Benchmark for CsCu4Se3 (P4/mmm)

### Lattice constant c
| source | value | notes |
|---|---|---|
| DFT-PBEsol | 10.12 Å | calculated |
| DFT (r2SCAN) | 10.18 Å | calculated |
| DFT (LDA) | 10.07 Å | calculated |
| expt. | 10.07 Å | - |

### Lattice constant a
| source | value | notes |
|---|---|---|
| DFT (r2SCAN) | 4.073 Å | calculated |
| DFT (LDA) | 3.933 Å | calculated |
| DFT-PBEsol | 3.992 Å | calculated |
| expt. | 4.09 Å | - |